IrRh (#187) was studied in PBEsol, where its incompressibility equals 342 GPa.

Within PBEsol, Nb₂CuSn (#123) is found to have an electrical resistivity at 300 K of 15.8 uOhm cm.

TiV₅Al₂C₄ (#156) was studied in HSE06, where its DOS near E_F (about ±0.4 eV) equals 0.312 states/eV per atom.

La₂NiC₂ (#139) was studied in HSE06, where its stiffness matrix element C33 equals 195.3 GPa, its stiffness matrix element C44 equals 20.80 GPa, its Poisson's ratio ν_H in the Hill approximation equals 0.331, its longitudinal wave velocity of the polycrystalline aggregate equals 4.779 km s⁻¹, its shear sound speed (polycrystalline) equals 2.404 km s⁻¹ and its Debye temperature Θ_D from the average sound velocity equals 302.5 K.

Nb7Ge (Pm-3) was studied in r²SCAN, where its ΔH_f equals -0.18 eV/atom.

Within PBEsol, ZrSnO₄ (#141) is found to have a cell volume per atom of 13.1 Å3/atom.

YAgGe₂S₄ (#10) was studied in r²SCAN+rVV10+SOC (remark: doubtful), where its electron effective mass m* equals 0.64 m_e.

Pb4HgS3Se2 (I4mm) was studied in r²SCAN, where its DOS near E_F (about ±0.2 eV) equals 0.054 states/eV per atom.

SiMoO5 (C2/c) was studied in r²SCAN+D3(BJ), where its mean electronic dielectric constant ε_∞ equals 5.359 and its orientationally averaged refractive index in the long-wavelength limit equals 2.315.

Within LDA, CdGa4Bi4Se (R3m) (remark: doubtful: it includes the strain energy of another functional's geometry) is found to have a ΔH_f of -0.04 eV/atom.

Within PBEsol, Nb2Ni (I4/mcm) (remark: without LO-TO splitting) is found to have an ω_max(Γ) of 318 cm^-1.

Pt₄AgTi₅ (#47) was studied in MACE-MPA-0 (machine-learned potential), where its cell volume per atom equals 15.9 Å3/atom.

Within r²SCAN+D3(BJ), BBr₃ (#176) (at 3 gigapascals) is found to have a lowest optical-branch frequency at the BZ center (negative for an imaginary mode) of 49.72 cm^-1.

Within SevenNet-0 (machine-learned potential), TaIr₇ (#225) is found to have a longitudinal wave velocity of the polycrystalline aggregate of 4.384 km s⁻¹, a shear sound speed (polycrystalline) of 1.722 km s⁻¹ and a Debye temperature Θ_D from the average sound velocity of 236.0 K.

Sc3GaN4 (Cmmm) (on the lattice of Sc3InN4) was studied in HSE12s, where its calculated band gap E_g equals 1.85 eV.

RhAsSe (#29) was studied in LDA, where its calculated E_g^dir equals 1.318 eV.

Within LDA, Mg₃La₃Cu₂AuZn₃ (#44) (remark: doubtful: it includes the strain energy of another functional's geometry) is found to have a ΔH_f of -0.29 eV/atom.

In experiments on ZnSiO3 (phase not stated), the formation enthalpy is -1260 kJ/mol (298 K). ZnSiO₃ (#161) was studied in RPA@r²SCAN, where its ΔH_f equals -2.35 eV/atom.

Within HSE06, LuTaSe₄ (#13) is found to have a lattice parameter a of 6.470 Å, a unit cell dimension b of 6.941 Å, a cell parameter along the c axis of 6.725 Å, a mass density of 7.593 g/cc, a nearest-neighbor distance averaged over all atoms of 2.560 Å and a β (conventional cell) of 103.4 °.

Within PET-OMAD-S (machine-learned potential), BeAu₂SiSe₄ (#121) is found to have an incompressibility of 71 GPa.

Within PBEsol, InGaF₆ (#148) (remark: without LO-TO splitting) is found to have an ω_max(Γ) of 610 cm^-1.

Within PBEsol, Cs4H4S2TeSe (Cm) is found to have a ΔH_f of -0.71 eV/atom.

Within HSE06, Ni₂AuGa (#65) is found to have a shear sound speed (polycrystalline) of 2.100 km s⁻¹ and a Debye temperature Θ_D from the average sound velocity of 298.5 K.

Within HSE06, HfZrRe₄ (#216) is found to have a calculated band gap E_g of 0.00 eV.

Within PBEsol, In₄AlPAs₄ (#44) is found to have a Debye temperature Θ_D from the average sound velocity of 267.0 K.

Within AM05, B₂NP (#156) ((112̄0) biaxial strain, ε = +1.5%) is found to have a calculated band gap E_g of 0.28 eV.

Within r²SCAN, HfZrInGa (#99) is found to have a basal-plane ρ_e-ph at 300 K of 14.22 uOhm cm, a c-axis ρ_e-ph at 300 K of 54.00 uOhm cm, a dimensionless electron–phonon coupling λ_el-ph of 0.337 and an electronic mean free path at T = 300 K of 7.671 nm.

Within r²SCAN, 2H-AgAlO₂ ([112̄0], [0001] shear strain component = +1.12%) is found to have an energy relative to the unstrained structure of 0.098 meV per atom and a shear stress τ of 0.203 GPa.

Experimentally, Si0.8Ge0.2 (alloy, amorphous) has an optical gap of 1.62 eV (film, hydrogenated (a-Si1-xGex:H), glow discharge). Within HLE16, GeSi4 (C2/m) is found to have a calculated band gap E_g of 1.40 eV.

Within MACE-MPA-0 (machine-learned potential), Ru4NiPdAl4 (Amm2) (-1% uniaxial strain along [001]) (remark: without LO-TO splitting) is found to have an ω_max(Γ) of 308 cm^-1.

SnPbTe₂ (#123) was studied in PBE0 (remark: doubtful: it includes the strain energy of another functional's geometry), where its mixing energy relative to PbTe and SnTe in the Fm3̄m structure equals 2.451 meV per atom.

In experiments on In0.5Ga0.5N (alloy, wurtzite, P63mc), the band gap is 1.75 eV (film, 295 K, optical absorption). Within HSE06, InGaN2 (R3m) is found to have a calculated band gap E_g of 1.26 eV.